TiO2 (space group P6222) by PBE (remark: without LO-TO splitting) -> highest-frequency Γ mode without LO–TO splitting 953 cm-1 [measured: TiO2 (P42/mnm): highest zone-centre phonon 828 cm⁻¹ (300 K, polarised Raman)]
cubic PbTiSr2O6 (space group No. 225) by PBEsol (remark: without LO-TO splitting) -> highest-frequency Γ mode without LO–TO splitting 793 cm-1
rutile SnO2 (space group No. 136), +2.4% biaxial strain in the (110) plane by PET-MAD-S 1.6 (machine-learned potential) (remark: without LO-TO splitting) -> highest-frequency Γ mode without LO–TO splitting 727 cm-1 [measured: unstrained SnO2 (rutile (cassiterite), P42/mnm): highest zone-centre phonon 773 cm⁻¹ (Raman)]
trigonal MoVTa (space group No. 156) by optB88-vdW (remark: without LO-TO splitting) -> highest-frequency Γ mode without LO–TO splitting 220 cm-1
cubic CdLa (space group No. 221), on the lattice of LaZn by PBEsol (remark: without LO-TO splitting) -> highest-frequency Γ mode without LO–TO splitting 134 cm-1
AgAl5Te8 (space group F-43m) by PET-MAD-S 1.6 (machine-learned potential) (remark: without LO-TO splitting) -> highest-frequency Γ mode without LO–TO splitting 320 cm-1
ilmenite-type LiTaO3 (space group R-3) by LDA (remark: without LO-TO splitting) -> highest-frequency Γ mode without LO–TO splitting 798 cm-1
tetrataenite (FeNi) by EAM (force field) (remark: without LO-TO splitting) -> highest-frequency Γ mode without LO–TO splitting 297 cm-1
tetragonal TaAs (space group No. 109), +1% biaxial strain in the (001) plane, other dimensions held by PBEsol (remark: without LO-TO splitting) -> highest-frequency Γ mode without LO–TO splitting 251 cm-1 [measured: unstrained TaAs (non-centrosymmetric body-centred tetragonal, I41md): highest zone-centre phonon 260.9 cm⁻¹ (single crystal, 300 K, polarized Raman scattering)]
C, sheet, -1.5% uniaxial strain along a shortest lattice vector by LCBOP (force field) (remark: without LO-TO splitting) -> highest-frequency Γ mode without LO–TO splitting 1590 cm-1
gamma-Mg2SiO4, +1.8% shear strain between [001] and [110] by rigid-ion Morse (force field) (remark: without LO-TO splitting) -> highest-frequency Γ mode without LO–TO splitting 882 cm-1 [measured: unstrained Mg2SiO4 (spinel, Fd-3m): highest zone-centre phonon 837 cm⁻¹ (powder, micro-Raman)]
orthorhombic SnGeS2 (space group No. 31) by LDA (remark: without LO-TO splitting) -> highest-frequency Γ mode without LO–TO splitting 297 cm-1